{"compound": "SiAs₂CSe₅", "space_group": "P3m1", "method": "r²SCAN+rVV10", "remark": "doubtful", "N(E) within ~0.2 eV of E_F [states/eV per atom]": 0.234}
{"compound": "Sn₂SeTe₃", "space_group": "P3m1", "system": "using the Mo₂SeTe₃ cell parameters", "method": "rev-vdW-DF2", "N(E) within ~0.2 eV of E_F [states/eV per atom]": 0.704}
{"compound": "Li₂NbOsO₆", "space_group": "R3", "method": "PBEsol", "N(E) within ~0.2 eV of E_F [states/eV per atom]": 0.411, "degree of spin polarisation around E_F [%]": 45.14, "max. atomic spin moment m_s [μB]": 1.406}
{"compound": "Ti₆IrAu", "space_group": "Pm3̄", "system": "-1.5% [001] uniaxial strain", "method": "PBE", "N(E) within ~0.2 eV of E_F [states/eV per atom]": 1.217}
{"compound": "MnFe7", "space_group": "Cmmm", "method": "WC", "N(E) within ~0.2 eV of E_F [states/eV per atom]": 0.960, "degree of spin polarisation around E_F [%]": 46.56, "max. atomic spin moment m_s [μB]": 2.201}
{"compound": "LiPd₂Sb", "space_group": "Fm3̄m", "method": "PBE", "N(E) within ~0.2 eV of E_F [states/eV per atom]": 0.420, "mean Fermi speed [10⁵ m/s]": 7.738, "G_Hill [GPa]": 28.90, "VRH Young's modulus [GPa]": 79.50, "single-crystal elastic constant C11 [GPa]": 121.6, "single-crystal elastic constant C12 [GPa]": 98.82}
{"compound": "TiW₂Ta₂", "space_group": "Cm", "method": "PBE", "N(E) within ~0.2 eV of E_F [states/eV per atom]": 1.103}
{"compound": "theta-CuGa₂", "method": "LDA", "N(E) within ~0.2 eV of E_F [states/eV per atom]": 0.241, "mean Fermi speed [10⁵ m/s]": 11.50}
{"compound": "Ti₂TaWRu₄", "space_group": "P4/mmm", "method": "r²SCAN", "N(E) within ~0.2 eV of E_F [states/eV per atom]": 1.153}
{"compound": "LaMnSi2", "space_group": "Cmcm", "method": "PBE", "N(E) within ~0.2 eV of E_F [states/eV per atom]": 0.415, "degree of spin polarisation around E_F [%]": -18.42, "max. atomic spin moment m_s [μB]": 1.871, "experimental value": "ordered moment = 2.07 μB (for Mn, 2 K, neutron powder diffraction)"}
{"compound": "CoTi2Al", "space_group": "R3m", "system": "on the lattice of CoCu2Al", "method": "PBE", "remark": "doubtful", "N(E) within ~0.2 eV of E_F [states/eV per atom]": 0.997}
{"compound": "Li₂CuO₂", "space_group": "C2/c", "system": "-1% [100] uniaxial strain", "method": "LDA", "remark": "doubtful", "N(E) within ~0.2 eV of E_F [states/eV per atom]": 0.572, "axial stress under uniaxial loading (tensile positive) [GPa]": -1.274}
{"compound": "1T-PtTe₂", "method": "PBE+D3(BJ)", "N(E) within ~0.2 eV of E_F [states/eV per atom]": 0.422, "G_Hill [GPa]": 41.57, "VRH Young's modulus [GPa]": 105.0, "single-crystal elastic constant C11 [GPa]": 164.7, "single-crystal elastic constant C12 [GPa]": 55.56, "single-crystal elastic constant C13 [GPa]": 47.29}
{"compound": "Pt₄Pd", "space_group": "R3̄m", "system": "+0.8% isotropic strain within the (0001) plane", "method": "SCAN", "N(E) within ~0.2 eV of E_F [states/eV per atom]": 1.732}
{"compound": "ZrTiSiGe", "space_group": "Pm", "system": "at 3 GPa", "method": "PBE", "N(E) within ~0.2 eV of E_F [states/eV per atom]": 0.263}
{"compound": "BaAg₂Ga", "space_group": "R3̄m", "system": "+0.5% isotropic strain within the (0001) plane", "method": "PBE+D4", "N(E) within ~0.2 eV of E_F [states/eV per atom]": 0.569}
{"compound": "TiAs", "space_group": "Fm-3m", "system": "-4.5% biaxial strain in the (001) plane, other dimensions held", "method": "LDA", "N(E) within ~0.2 eV of E_F [states/eV per atom]": 0.706, "mean Fermi speed [10⁵ m/s]": 4.669}
{"compound": "TaOS", "space_group": "Cmmm", "system": "using the TaOSe cell parameters", "method": "PBEsol", "N(E) within ~0.2 eV of E_F [states/eV per atom]": 0.543}
{"compound": "PtGe₂", "space_group": "Pnnm", "system": "+2% isotropic strain within the (001) plane", "method": "rSCAN", "N(E) within ~0.2 eV of E_F [states/eV per atom]": 0.358}
{"compound": "RhAuPb₄", "space_group": "I422", "system": "+0.8% [110] uniaxial strain", "method": "PBE", "N(E) within ~0.2 eV of E_F [states/eV per atom]": 0.515, "elastic strain energy [meV atom⁻¹]": 0.298, "axial stress under uniaxial loading (tensile positive) [GPa]": 0.404}
{"compound": "Li₄CaMgSi₂", "space_group": "R3m", "method": "PBEsol", "N(E) within ~0.2 eV of E_F [states/eV per atom]": 0.162}
{"compound": "MnCoPt₆", "space_group": "P4/mmm", "method": "LDA", "N(E) within ~0.2 eV of E_F [states/eV per atom]": 1.366, "degree of spin polarisation around E_F [%]": -30.01, "max. atomic spin moment m_s [μB]": 3.675}
{"compound": "WZrS₄", "space_group": "P6̄m2", "system": "using the WMoS₄ cell parameters", "method": "LDA", "remark": "doubtful", "N(E) within ~0.2 eV of E_F [states/eV per atom]": 0.236}
{"compound": "Nb₃V₂N₅", "space_group": "Amm2", "system": "+2% isotropic strain within the (100) plane", "method": "PBE", "N(E) within ~0.2 eV of E_F [states/eV per atom]": 0.166}
{"compound": "WSnSe₄", "space_group": "P6̄m2", "system": "ε_biax = +2.4% in the (0001) plane, all other strains zero", "method": "PBE", "N(E) within ~0.2 eV of E_F [states/eV per atom]": 0.278}
{"compound": "Si₄C", "space_group": "C2/m", "method": "PBEsol", "N(E) within ~0.2 eV of E_F [states/eV per atom]": 0.089}
{"compound": "PtNi3Ge4", "space_group": "R3", "method": "PBEsol", "N(E) within ~0.2 eV of E_F [states/eV per atom]": 0.397}
{"compound": "Pt₂Ge", "space_group": "P6₃/mmc", "method": "PBEsol", "remark": "doubtful: it relaxed to a cell whose proportions differ from the given one's by over 8%", "N(E) within ~0.2 eV of E_F [states/eV per atom]": 0.704}
{"compound": "Ag₃Cu₂NiSn₂", "space_group": "Pm", "system": "+1.5% isotropic strain within the (001) plane", "method": "PBE", "N(E) within ~0.2 eV of E_F [states/eV per atom]": 0.355}
{"compound": "NiCuAl2", "space_group": "P4/mmm", "system": "-1% biaxial strain in the (001) plane", "method": "TPSS", "N(E) within ~0.2 eV of E_F [states/eV per atom]": 0.219}
{"compound": "TaNb₂Ru₃", "space_group": "P4/mmm", "system": "ε_biax = -3.6% in the (100) plane, all other strains zero", "method": "PBE", "N(E) within ~0.2 eV of E_F [states/eV per atom]": 1.002, "elastic strain energy [meV atom⁻¹]": 75.44, "direction-averaged in-plane stress σ_ip (positive for tension) [GPa]": -22.16}
{"compound": "fluorite-type VH₂", "method": "r²SCAN", "remark": "doubtful: the average over energy may be far from the value at the Fermi level itself, and can even change the other way", "N(E) within ~0.2 eV of E_F [states/eV per atom]": 0.453}